- ZrTiO<sub>4</sub> (#5), (001) biaxial strain, ε = +1.5%: rigid-ion Morse (force field) (remark: doubtful) volume per atom 13.1 Å^3/atom
- MgZn<sub>2</sub>O<sub>3</sub> (#119), under 6 GPa pressure: PBEsol volume per atom 11.4 Å^3/atom
- Na<sub>3</sub>Cu<sub>2</sub>AuC<sub>6</sub> (#12): HSE06 volume per atom 18.0 Å^3/atom
- CdSiF6 (R-3): SevenNet-0 (machine-learned potential) volume per atom 13.6 Å^3/atom
- In<sub>2</sub>AlGaB<sub>2</sub>N<sub>6</sub> (#1), under 4.5 GPa pressure: PBEsol volume per atom 10.8 Å^3/atom
- Ti<sub>4</sub>RuCu (#123): r²SCAN volume per atom 15.3 Å^3/atom
- Hf<sub>2</sub>TiVN<sub>2</sub> (#6): PBEsol volume per atom 13.0 Å^3/atom
- NbIrCuPt (#47): r²SCAN volume per atom 14.7 Å^3/atom
- K<sub>2</sub>TaNbO<sub>6</sub> (#8): MACE-MPA-0+D3(BJ) (machine-learned potential) volume per atom 13.1 Å^3/atom
- Cs<sub>2</sub>AgBiBr<sub>6</sub> double perovskite, (001) biaxial strain, ε = +0.5%: PET-OMat-S (machine-learned potential) volume per atom 38.0 Å^3/atom
- InAl<sub>2</sub>PAs<sub>2</sub> (#71): r²SCAN volume per atom 19.0 Å^3/atom
- AlBP2 (R3m): PET-OMat-S (machine-learned potential) volume per atom 16.2 Å^3/atom
- MgIn<sub>2</sub>GeN<sub>4</sub> (#121), (100) biaxial strain, ε = -1%: r²SCAN volume per atom 13.5 Å^3/atom
- Cs2NaCdF6 (Fm-3m), at 4 GPa: vdW-DF-C09 volume per atom 15.9 Å^3/atom
- WZ InP, +0.75% strain applied along the [1-100] axis: r²SCAN volume per atom 25.8 Å^3/atom [measured: unstrained InP (F-43m): volume = 25.41 Å³/atom (diffraction)]
- MgB<sub>2</sub>GeO<sub>6</sub> (#148): PBEsol volume per atom 8.7 Å^3/atom